When BaFe2C2 (I4/mmm) (+3% biaxial strain in the (001) plane) is calculated with PBEsol, the density of states within about 0.2 eV of the Fermi level is 0.499 states/eV per atom, the energy relative to the unstrained cell is 26.62 meV/atom and the mean in-plane stress, positive in tension is 10.32 GPa. We ran HSE12s on Mo2PtAg (Pmm2, #25) and found that its density of states within about 0.2 eV of the Fermi level is 0.459 states/eV per atom and its mean Fermi velocity is 4.811 10⁵ m/s. We ran PBEsol on PdZn3N (Pm-3m, #221) and found that its density of states within about 0.2 eV of the Fermi level is 0.377 states/eV per atom, its shear modulus (Hill average) is 31.64 GPa, its Young's modulus (Hill average) is 87.92 GPa, its elastic constant C11 is 168.0 GPa, its elastic constant C12 is 115.0 GPa and its elastic constant C44 is 35.61 GPa. When ScAu5 (F-43m, #216) (at the lattice parameters of YAu5) is calculated with r2SCAN, the density of states within about 0.2 eV of the Fermi level is 0.605 states/eV per atom. When Mo3WN2 (Pmm2, #25) (+2% [001] uniaxial strain) is calculated with MN15-L, the density of states within about 0.2 eV of the Fermi level is 0.361 states/eV per atom. When Si2GeSn (P3m1) is calculated with optB88-vdW, the density of states within about 0.2 eV of the Fermi level is 0.117 states/eV per atom. When Mn2RhB2 (Cmmm, #65) (strained +1.5% in shear between [010] and [001]) is calculated with r2SCAN, the density of states within about 0.2 eV of the Fermi level is 0.370 states/eV per atom, the spin polarisation near the Fermi level is 23.70 %, the largest spin moment on one atom is 3.094 μB, the energy relative to the unstrained cell is 1.123 meV/atom and the shear stress is 2.394 GPa. In the lab, unstrained TaC (Fm-3m) shows a plasma energy of 7.9 eV (fit to optical phase data). We ran N12 on rock-salt TaC (Fm-3m) (+1.6% biaxial strain in the (110) plane, other dimensions held) and found that its density of states within about 0.2 eV of the Fermi level is 0.315 states/eV per atom, its mean Fermi velocity is 9.407 10⁵ m/s, its Drude plasma energy (mean over directions) is 8.168 eV, its resistivity times mean free path, ρλ (mean over directions) is 7.087 10⁻¹⁶ Ω m², its energy relative to the unstrained cell is 13.62 meV/atom and its mean in-plane stress, positive in tension is 12.84 GPa. When HfV3C2N2 (P3m1) is calculated with r2SCAN, the density of states within about 0.2 eV of the Fermi level is 0.681 states/eV per atom. We ran HSE12 on LaAuInGe2 (I-4m2, #119) and found that its density of states within about 0.2 eV of the Fermi level is 0.235 states/eV per atom. We ran r2SCAN on Nb5VMo2 (C2) (-4.5% uniaxial strain along [100], other dimensions held) and found that its density of states within about 0.2 eV of the Fermi level is 0.892 states/eV per atom, its energy relative to the unstrained cell is 29.34 meV/atom and its uniaxial stress, positive in tension is -14.17 GPa. When Pd2AuSn2 (P-3m1) is calculated with HSE06, the density of states within about 0.2 eV of the Fermi level is 0.271 states/eV per atom. When D022 VNi3 (I4/mmm) (+1.6% uniaxial strain along [001]) is calculated with BLYP, the density of states within about 0.2 eV of the Fermi level is 0.783 states/eV per atom, the mean Fermi velocity is 2.520 10⁵ m/s, the energy relative to the unstrained cell is 1.748 meV/atom and the uniaxial stress, positive in tension is 2.770 GPa. We ran PBEsol+D3(BJ)+SOC on K2SrIn (P4/mmm, #123) and found that its density of states within about 0.2 eV of the Fermi level is 1.150 states/eV per atom. When EuAgSeF (P4/nmm) (+2% uniaxial strain along [110]) is calculated with SOGGA, the density of states within about 0.2 eV of the Fermi level is 2.544 states/eV per atom, the spin polarisation near the Fermi level is 98.63 %, the largest spin moment on one atom is 6.588 μB, the energy relative to the unstrained cell is 1.744 meV/atom and the uniaxial stress, positive in tension is 1.546 GPa. We ran r2SCAN+SOC on Au3InBi2 (I4/mmm) (remark: doubtful) and found that its density of states within about 0.2 eV of the Fermi level is 0.476 states/eV per atom. We ran PBEsol on VRuGa (I4mm) and found that its density of states within about 0.2 eV of the Fermi level is 0.503 states/eV per atom, its mean Fermi velocity is 3.328 10⁵ m/s, its shear modulus (Hill average) is 97.26 GPa, its Young's modulus (Hill average) is 253.5 GPa, its elastic constant C11 is 330.6 GPa and its elastic constant C12 is 149.3 GPa. When MgCd3Te4 (C2/m, #12) is calculated with PBEsol, the density of states within about 0.2 eV of the Fermi level is 0.407 states/eV per atom. When HfGaAl (P-6m2, #187) is calculated with r2SCAN, the density of states within about 0.2 eV of the Fermi level is 0.376 states/eV per atom, the mean Fermi velocity is 6.813 10⁵ m/s, the Drude plasma energy (mean over directions) is 5.329 eV, the Drude plasma energy (in the basal plane) is 4.291 eV, the Drude plasma energy (along c) is 6.955 eV and the resistivity times mean free path, ρλ (mean over directions) is 12.58 10⁻¹⁶ Ω m². We ran TM on MnPd2Pb (Fm-3m, #225) ((001) biaxial strain, ε∥ = +2.4%, ε⊥ = 0) and found that its density of states within about 0.2 eV of the Fermi level is 0.497 states/eV per atom, its mean Fermi velocity is 6.318 10⁵ m/s, its spin polarisation near the Fermi level is -1.99 %, its largest spin moment on one atom is 4.065 μB, its energy relative to the unstrained cell is 14.36 meV/atom and its mean in-plane stress, positive in tension is 5.499 GPa. We ran HSE06 on In2Te (Cmcm) (+2% biaxial strain in the (100) plane, other dimensions held) and found that its density of states within about 0.2 eV of the Fermi level is 0.277 states/eV per atom, its energy relative to the unstrained cell is 3.723 meV/atom and its mean in-plane stress, positive in tension is 0.939 GPa. We ran LDA on ZrTe2 (R-3m) and found that its density of states within about 0.2 eV of the Fermi level is 0.300 states/eV per atom and its mean Fermi velocity is 4.670 10⁵ m/s. We ran LDA on RhCuAl2 (P6_3mc, #186) and found that its density of states within about 0.2 eV of the Fermi level is 0.374 states/eV per atom. When ZrMoN (P4/nmm) (at 8 GPa) is calculated with r2SCAN, the density of states within about 0.2 eV of the Fermi level is 0.389 states/eV per atom. When Hf4InAl (P-6m2, #187) (at the lattice parameters of Sc4InAl) is calculated with SOGGA11, the density of states within about 0.2 eV of the Fermi level is 1.034 states/eV per atom. When Li4In3Ga (P4/mmm, #123) (at the lattice parameters of Mg4In3Ga) is calculated with HSE03, the density of states within about 0.2 eV of the Fermi level is 0.367 states/eV per atom. We ran HSE06 on ScPtC2 (P4/nmm, #129) and found that its density of states within about 0.2 eV of the Fermi level is 0.206 states/eV per atom. When ScHf3C2S2 (P3m1, #156) is calculated with BEEF-vdW, the density of states within about 0.2 eV of the Fermi level is 0.341 states/eV per atom. When HfNb2N (P4/nmm) (+2% biaxial strain in the (001) plane) is calculated with r2SCAN (remark: doubtful: the average over energy may be far from the value at the Fermi level itself, and can even change the other way), the density of states within about 0.2 eV of the Fermi level is 0.653 states/eV per atom. We ran r2SCAN on Cr5Ta (P6/mmm, #191) and found that its density of states within about 0.2 eV of the Fermi level is 0.795 states/eV per atom, its shear modulus (Hill average) is 57.37 GPa, its Young's modulus (Hill average) is 159.6 GPa, its Poisson's ratio (Hill average) is 0.391, its longitudinal speed of sound in a polycrystal is 5.849 km/s and its transverse speed of sound in a polycrystal is 2.478 km/s. We ran HSE06 on LaYCuZn (P4mm, #99) (at the lattice parameters of LaYAuZn) and found that its density of states within about 0.2 eV of the Fermi level is 0.762 states/eV per atom and its mean Fermi velocity is 3.682 10⁵ m/s. We ran HSEsol+SOC on SrNiSiN (P4/nmm, #129) and found that its density of states within about 0.2 eV of the Fermi level is 0.179 states/eV per atom.